Computed values

Nb2TaW3 (C2/m) | PET-OMat-S (machine-learned potential) | modulus of rigidity (Hill average) 66.70 GPa | Hill Young's modulus EH 182.3 GPa | maximum zone-centre phonon frequency ω_max of the modelled cell 230.7 cm^-1 | energy relative to the ordered Amm2 structure -0.106 meV/atom | νH 0.366 | polycrystalline P-wave velocity 4.616 km s⁻¹
AsBrPb4Te2 (P1), Cm atomic arrangement | DFT (LDA) | atomic volume 30.2 Å3/atom
Cr2NbSi6 (C222), (001) plane strained biaxially by -2% | DFT-PBE | atomic volume 12.6 Å3/atom
hcp Pd (P6_3/mmc) | GFN1-xTB (tight binding) | atomic volume 15.9 Å3/atom; vs experiment: Pd (Fm-3m): volume 14.71 Å³/atom (diffraction)